Computed values

GGA-PBE run on Al4TiC4 in P-3m1, +2% uniaxial strain along [1-100] finished: lattice constant a = 3.338 Å, lattice constant c = 21.54 Å, density = 3.302 g/cm³, mean distance to the nearest neighbour = 2.020 Å, shortest distance from Al to its first shell of neighbours = 1.930 Å, longest distance from Al to its first shell of neighbours = 2.198 Å
GGA-PBEsol run on L10 FeNi in P4/mmm, no. 123, (001)-plane biaxial strain: -1% finished: magnetic moment = 1.55 μB per atom; vs experimental value: unstrained Fe0.5Ni0.5 (alloy, Fm-3m): saturation moment per atom = 1.56 μB (single crystal, 300 K, disordered, volume magnetization)
HSE06@PBE run on YGa3Al2N6 in P3m1, no. 156 finished: calculated band gap = 3.10 eV
r²SCAN run on GaNi2Al in Fm-3m, no. 225 finished: elastic constant C44 = 120.6 GPa, Poisson's ratio (Hill average) = 0.338
PBE+D3(BJ) run on In2SbBi in P4mm, no. 99, ε_[100] = +0.75%, uniaxial finished: lattice constant c = 4.793 Å, density = 8.185 g/cm³, mean distance to the nearest neighbour = 3.053 Å, shortest distance from Sb to its first shell of neighbours = 3.037 Å, longest distance from Sb to its first shell of neighbours = 3.043 Å, mean transverse strain = -0.274 %
GFN1-xTB (tight binding) run on InGa2As3 in Imm2, no. 44, under uniaxial strain of +4.5% in the [001] direction, other dimensions fixed finished: energy relative to the unstrained cell = 12.55 meV/atom, uniaxial stress, positive in tension = 3.575 GPa
GGA-PBE run on Al4N3Cl3, sheet, on the lattice of Ga4N3Cl3 finished: electron effective mass = 0.41 electron masses
LDA run on VSn2S2Se4 in Cm, no. 8, +2.25% equibiaxial strain in (001), other strain components zero finished: calculated band gap = 0.00 eV
PET-OMat-S (machine-learned potential) run on Zn3SSeTe in P3m1, no. 156 (remark: without LO-TO splitting) finished: highest zone-center phonon = 307 cm⁻¹
GFN1-xTB (tight binding) run on wurtzite GaP finished: volume = 22.5 Å³ per atom; vs experimental value: GaP (F-43m): volume = 20.24 Å³/atom (diffraction)
r²SCAN+rVV10 run on TaV3N4 in R-3m finished: volume = 9.2 Å³ per atom
GGA-PBE run on HfTiO4 in P21/c, no. 14, under uniaxial strain of +2% in the [100] direction, other dimensions fixed finished: calculated band gap = 2.18 eV; vs experimental value: HfTiO4 (orthorhombic, Pbcn): optical gap = 3.42 eV (film, annealed, indirect allowed transition, XPS Hf:Ti 0.38:0.62, optical absorption)
GGA-PBEsol run on TaGe2 in P6222, -0.5% uniaxial strain along [0001] finished: volume = 15.8 Å³ per atom; vs experimental value: unstrained TaGe2 (P6222): volume = 15.79 Å³/atom (diffraction)
MACE-MPA-0 (machine-learned potential) run on MgZn5O6 in R3, no. 146, (0001)-plane biaxial strain: -2% finished: volume = 12.1 Å³ per atom
rSCAN run on Ga2AlSbAs2 in Imm2, no. 44 (remark: doubtful: it includes the strain energy of another functional's geometry) finished: formation energy = -0.39 eV per atom
PBE+D3(BJ) run on VSnS3Se in P3m1, no. 156, [11-20]–[1-100] shear strain: +3.6% finished: spin polarisation near the Fermi level = 88.05 %, largest spin moment on one atom = 1.154 μB, energy relative to the unstrained cell = 3.734 meV/atom, shear stress = 1.561 GPa